Simulation summary

HSE06 hybrid DFT predicts that Y2TeSe2 (space group Immm) has a calculated band gap of 2.14 eV.
HSE06 hybrid DFT gives orthorhombic CoLa2O4 a calculated band gap of 3.07 eV.
r2SCAN meta-GGA predicts that Co2LaH6 (space group Cmmm) has a calculated band gap of 0.18 eV.
GW (G0W0 from r2SCAN) predicts that GaZn3AgS5 (space group C222_1) (start: r²SCAN) has a calculated band gap of 2.96 eV.
r2SCAN meta-GGA gives InMnO3 (space group P6_3/mmc) a calculated band gap of 0.65 eV.
G0W0 with spin-orbit coupling gives Bi2SiO5 (space group Cmc2_1) a calculated band gap of 4.17 eV.
HSE06 with spin-orbit coupling gives PdAuO2 (space group C2/m) a calculated band gap of 0.46 eV.
HSE06 hybrid DFT gives BiAs (space group R3m) a calculated band gap of 0.00 eV.
HSE06 hybrid DFT predicts that Ir2Sr3O7 (space group P2/c) has a calculated band gap of 1.34 eV. Experimentally, Ir2Sr3O7 (tetragonal Ruddlesden-Popper n=2, Ccce) has a band gap of 0.13 eV (quoted earlier experiment).
HSE06 hybrid DFT gives CrNa2F4 (space group P2_1/c) a calculated band gap of 3.57 eV.
HSE06 hybrid DFT gives AlReGe (space group I4mm) a calculated band gap of 0.59 eV.
HSE06 with spin-orbit coupling gives B1 ScSb a calculated band gap of 0.00 eV.